DFT results

SSe2Zn3(100) slab (#36), slab thickness = 11.7 Å; r²SCAN; conduction band minimum below the vacuum level 3.5 eV
H2MgO2, two-dimensional (2D) nanosheet; r²SCAN; conduction band minimum below the vacuum level 0.7 eV
MgO2Zn(11-20) slab (#166), slab thickness = 5.9 Å; HSE06@PBE; conduction band minimum below the vacuum level 3.4 eV
1T-SSeSn, two-dimensional (2D) nanosheet, 2 ML; LDA (remark: doubtful); conduction band minimum below the vacuum level 5.7 eV
CdS2Zn(11-20) slab (#160), slab thickness = 4.0 Å; WC; conduction band minimum below the vacuum level 3.3 eV
AlGaP2(11-20) slab (#156), slab thickness = 3.9 Å; HSE06@PBE; conduction band minimum below the vacuum level 3.5 eV
SrF2 (Pnma), (010) surface, 3.8 Å film; PBEsol; conduction band minimum below the vacuum level 1.5 eV
zinc-blende GaSb (F-43m), (110) surface, 17.6 Å film; PBE+D3; conduction band minimum below the vacuum level 4.1 eV; vs experimental value: electron affinity = 4.06 eV (single crystal, (110) face, photoelectric threshold minus gap)
MoSeTe (#8), two-dimensional (2D) nanosheet, 3 ML; HSE06 (remark: doubtful); conduction band minimum below the vacuum level 3.7 eV
NbN (I41md), (110) surface, 17.5 Å film; PBEsol; conduction band minimum below the vacuum level 2.7 eV
zinc-blende ZnS (F-43m), (110) surface, 15.1 Å film; HSE06@PBE; conduction band minimum below the vacuum level 3.3 eV; vs experimental value: electron affinity = 3.8 eV ((110) face, photoemission ionisation energy minus band gap)
AsIn2P(11-20) slab (#156), slab thickness = 10.7 Å; PBE; conduction band minimum below the vacuum level 4.2 eV
SSeW (#164), two-dimensional (2D) nanosheet, 1-layer slab; LDA (remark: doubtful); conduction band minimum below the vacuum level 3.9 eV
PtS4Se4Sn2Zr, V_Sn^× center in a sheet, 36-atom supercell; PBE; conduction band minimum below the vacuum level 5.3 eV
AgAsCa(11-20) slab (#194), slab thickness = 11.1 Å; TPSS; conduction band minimum below the vacuum level 4.0 eV
Ge2Si3Sn(11-20) slab (#156), 4.0 Å layer with hydrogen surface passivation; r²SCAN; conduction band minimum below the vacuum level 2.9 eV